At the PBE level, the (10-10) surface of Ta2NbC3 in P-3m1 (11.0 Å film) shows an E_surf of 3.3 J/m^2.

At the r2SCAN level, Ba at the La position (Ba_La) in Al6La in #125 (1 out of 4) shows a substitution energy E_sub of 1.5 eV.

At the PBEsol level, WTa2Si6(001) surface in #21 (film thickness 13.1 Å) shows an average nearest-neighbor distance of 2.542 angstrom, a separation of the film's two opposite outermost atomic planes of 10.99 angstrom and a shortest nearest-neighbor distance of 2.510 angstrom.

According to PBE, AlIn4P5 in #160 has a lattice parameter a of 4.149 angstrom, a lattice parameter c of 50.88 angstrom, a density of 4.212 g/cm³, an average nearest-neighbor distance of 2.515 angstrom and a shortest nearest-neighbor distance of 2.375 angstrom.

According to PBEsol, a neutral native N interstitial (N_i) in MnCa6N5 in #193 (24 atoms/cell) has a total magnetic moment per cell of 3 μ_B and a largest local magnetic moment (spin contribution) of 1.519 μ_B.

According to AM05, K at the Na position (K_Na) (site 1 of 2) in LiNa4F5 in #166 (1 out of 12) has a calculated widest gap in the density of states around EF of 6.448 eV and a calculated gap between the highest occupied and lowest unoccupied levels of 6.448 eV.

At the PBEsol level, a neutral Li vacancy (site 4 of 4) in Li4Rh2ZnPb in R3m (32-atom cell, from the pure elements) shows a formation enthalpy of 1.3 eV.

At the PBEsol level, CsCl-type AgMg(110) surface (film thickness 13.9 Å) shows an average nearest-neighbor distance of 2.817 angstrom, a separation of the film's two opposite outermost atomic planes of 11.78 angstrom and a shortest nearest-neighbor distance of 2.777 angstrom.

According to PBE, the (010) surface of HfZrSi2 in P21/m (7.6 Å film) has an average DOS within approximately ±0.2 eV of the Fermi level of 0.476 states/eV per atom.

According to LDA, Cd at the Ga position (Cd_Ga) in GaSc2N3 in #164 (1 out of 4) (remark: doubtful: it includes the strain energy of another functional's geometry) has a substitution energy E_sub of 3.0 eV.

At the PBE0 level, TiO2-II(100) surface in #60 (film thickness 4.5 Å) shows a calculated minimum direct band gap of 5.541 eV. In experiments on bulk TiO2 (anatase, I41/amd), the smallest direct gap is 3.5 eV.

At the LDA level, layered hexagonal AlN(11-20) surface (film thickness 5.0 Å) shows a CBM depth below vacuum of 3.3 eV. In the lab, AlN (phase not stated) shows an electron affinity of 1.9 eV (clean surface, approximate).

At the PBE+D3 level, a sheet of CuI in P3m1 (1 layer) shows an E_vac − E_VBM of 4.8 eV. When CuI (F-43m) is measured, the ionisation energy is 6 eV (photoemission threshold).

At the HSE06+D3(BJ)-ATM level, Si at the N position (Si_N) in rock-salt InN (1 out of 16) shows a calculated gap between the highest occupied and lowest unoccupied levels of 0.000 eV.

At the PBE level, the (010) surface of ZrTiSi4 in Amm2 (5.4 Å film) shows an average nearest-neighbor distance of 2.520 angstrom, a separation of the film's two opposite outermost atomic planes of 3.940 angstrom and a shortest nearest-neighbor distance of 2.380 angstrom.

According to LDA, Zr at the Nb position (Zr_Nb) in SbNbS4 in #156 (1 out of 4) has an average DOS within approximately ±0.4 eV of the Fermi level of 0.520 states/eV per atom.

At the PBE+D3(BJ) level, Se at the F position (Se_F) in L-SbOF in #62 (1 out of 8) shows a substitution energy E_sub of 4.6 eV.

According to PET-OMat-S (machine-learned potential), TiV3O8 in Cm has an energy relative to the composition-weighted average of VO2 and TiO2 in their C2/m forms of 6.736 meV atom⁻¹.

At the PBE+D3(BJ) level, a 2D sheet of ScSbTe3 in #10 (thickness of 3 layers) shows a CBM depth below vacuum of 4.9 eV.

According to PBE0@PBE, Zn3CdO4 in #156 has a calculated widest gap in the density of states around EF of 2.435 eV and a calculated gap between the highest occupied and lowest unoccupied levels of 2.435 eV. Measurements on Zn3CdO4 (alloy, P63mc) find a band gap of 2.46 eV (film, near-band-edge luminescence).

At the PET-OMat-S (machine-learned potential) level, Sn2Si2CGe3 in #6 shows a K0 of 70 GPa.

At the PBE level, La4S5O in #8 shows a lowest Γ-point phonon frequency excluding acoustic modes (imaginary reported as negative) of 60.64 cm⁻¹, a mean electronic dielectric constant ε∞ of 6.243 and a directionally averaged long-wavelength refractive index of 2.499.

According to PBE, a 2D sheet of MoWO6 in #38 (thickness of 3 layers) (remark: doubtful) has a workfunction of 8.7 eV.

According to LDA, a neutral Ge vacancy (site 1 of 3) in Ge3Si3N8 in Pm (28-atom cell) (remark: doubtful) has a total magnetic moment per cell of 3.963 μ_B and a largest local magnetic moment (spin contribution) of 0.360 μ_B.